Tb2MgPd2 (P4/mbm): theory against experiment

### Volume
| source | value | notes |
|---|---|---|
| DFT-r2SCAN | 22.2 Å³/atom | calculated |
| BEEF-vdW | 22.98 Å³/atom | calculated |
| measured | 22.13 Å³/atom | diffraction |